Simulation summary

| crystal | space group | system | theory | remark | result | measured |
|---|---|---|---|---|---|---|
| cubic Pd4CdSc | F-43m, cubic | - | DFT-PBEsol | - | lowest optical phonon frequency at Γ (imaginary shown as negative) -37.28 cm-1 | - |
| LiNi2AsP | Cmcm | - | SOGGA11 | - | heat of formation -0.6 eV atom⁻¹ | - |
| orthorhombic Pb4MgSeTe4 | Imm2, orthorhombic | cell parameters taken from MgHg4SeTe4 | DFT (LDA) | - | calculated E_gap 0.0 eV | - |
| Ru6ZnSi | P4/mmm | - | DFT-PBEsol | - | atomic volume 13 Å^3/atom | - |
| tetragonal VS2 | P42/mnm, tetragonal | - | DFT-PBEsol | without LO-TO splitting | ω_max(Γ) 432 cm-1 | VS2 (P-3m1): highest zone-centre phonon 390 cm⁻¹ (powder, 5 K, far-infrared absorption in a CsI pellet) |
| tetragonal Zn3PdIr2 | P4/mmm, tetragonal | - | BEEF-vdW | - | DOS near EF (about ±0.4 eV) 0.545 states/eV per atom | - |
| hexagonal Be3N2 | - | (0001) biaxial strain, ε∥ = +2.4%, ε⊥ = 0 | DFT-r2SCAN | - | E(ε) − E(0) 14.36 meV atom⁻¹; avg. in-plane stress (+ = tension) 13.37 GPa | - |
| cubic ZnMg3Te4 | P-43m, cubic | under biaxial strain of +3% in the (111) plane | MS1 | - | calculated E_gap 2.0 eV | - |
| monoclinic Nb5Ti | C2/m, monoclinic | - | DFT-PBEsol | - | calculated E_gap 0.0 eV | - |
| K2PbHfTe4 | P2/m | at 0.5 GPa | DFT-r2SCAN | - | atomic volume 35 Å^3/atom | - |
| triclinic InPOS3 | P1, triclinic | - | PBEsol on HSE06 bands + SOC | - | electron mobility averaged over all directions at 300 K 45.59 cm²/Vs | - |
| monoclinic InLaNa2Te4 | P2/m, monoclinic | - | DFT-PBEsol | - | bulk modulus B0 29 GPa | - |
| orthorhombic W3Ta2Hf | Cmm2, orthorhombic | cell parameters taken from TiTa2W3 | optPBE-vdW | - | calculated E_gap 0.0 eV | - |
| cubic CaSr3S4 | Pm-3m, cubic | - | DD-RSH-CAM | - | calculated minimum direct band gap 4.247 eV | - |
| trigonal AlW2RuN4 | P3m1, trigonal | - | DFT-r2SCAN | - | atomic volume 11 Å^3/atom | - |
| Sc2Zn2Sn | Cmmm | - | PET-OMat-S (machine-learned potential) | - | bulk modulus B0 74 GPa | - |
| tetragonal AlCu2Pt | I-4m2, tetragonal | - | MACE-MPA-0 (machine-learned potential) | - | shear modulus (VRH average) 51.98 GPa; VRH-averaged elastic modulus E 140.6 GPa; second-order elastic constant C11 210.3 GPa; second-order elastic constant C12 122.2 GPa; second-order elastic constant C13 145.0 GPa; second-order elastic constant C33 181.7 GPa | - |
| orthorhombic NiIr4 | Immm, orthorhombic | - | DFT-r2SCAN | - | DOS near EF (about ±0.2 eV) 1.096 states/eV per atom | - |
| tetragonal Sc2AgAsSe2 | I-4m2, tetragonal | - | PET-OMAD-S (machine-learned potential) | - | heat of formation -0.9 eV atom⁻¹ | - |
| stannite ZnAg2SiS4 | - | - | DFT-r2SCAN | without LO-TO splitting | ω_max(Γ) 510 cm-1 | - |
| MgZnSe2 | R3m | - | PBEsol+D3(BJ) | - | hole conductivity effective mass (directional harmonic mean) 0.301 m0 | - |
| trigonal PdTeSe | P3m1, trigonal | - | WC | - | DOS near EF (about ±0.2 eV) 0.439 states/eV per atom; average Fermi velocity 6.031 10⁵ m/s | - |
| triclinic SnIn2Te4S | P1, triclinic | - | PET-OMAD-S (machine-learned potential) | - | atomic volume 36 Å^3/atom | - |
| hexagonal CuSn | P6/mmm, hexagonal | - | PET-OMat-S (machine-learned potential) | - | atomic volume 20 Å^3/atom | CuSn (P63/mmc): volume 19.33 Å³/atom (diffraction) |
| triclinic AgYNa2IBr5 | P1, triclinic | - | DFT-PBEsol | - | ρ_calc 3.996 g/cm³; lattice constant a 7.296 Å | - |
| tetragonal CuS | P42/mmc, tetragonal | - | DFT-r2SCAN | - | DOS near EF (about ±0.4 eV) 0.400 states/eV per atom; maximum phonon frequency at Γ (simulation cell) 344.1 cm-1 | - |
| trigonal ZrSrSO6 | P312, trigonal | [11-20]–[0001] shear strain: +2.4% | DFT-r2SCAN | - | E(ε) − E(0) 0.938 meV atom⁻¹; τ 0.942 GPa | - |
| monoclinic LaBa2SbO6 | C2/m, monoclinic | cell parameters taken from Ba2LaBiO6 | DFT-PBEsol | - | lowest optical phonon frequency at Γ (imaginary shown as negative) 40.28 cm-1; mean clamped-ion dielectric constant 4.414; directionally averaged long-wavelength refractive index 2.101 | - |
| monoclinic In2BiSbTe6 | Cm, monoclinic | [100]–[010] shear strain: +2.25% | DFT (LDA) | doubtful: the k-mesh, or the interpolation on it, may be too coarse | DOS near EF (about ±0.2 eV) 0.128 states/eV per atom | - |
| orthorhombic Au4Sc2HgAgSi4 | Imm2, orthorhombic | - | HSE03 | - | calculated E_gap 0.0 eV | - |
| tetragonal GaAg2LaS4 | I-4, tetragonal | - | HSE12s | - | calculated minimum direct band gap 2.947 eV; hole conductivity effective mass (directional harmonic mean) 1.633 m0; shear modulus (VRH average) 9.85 GPa; VRH-averaged elastic modulus E 27.79 GPa; second-order elastic constant C11 58.55 GPa; second-order elastic constant C12 44.09 GPa | - |
| NdPdGa6 | P4/mmm | - | DFT-HSE06 | - | calculated E_gap 0.0 eV | - |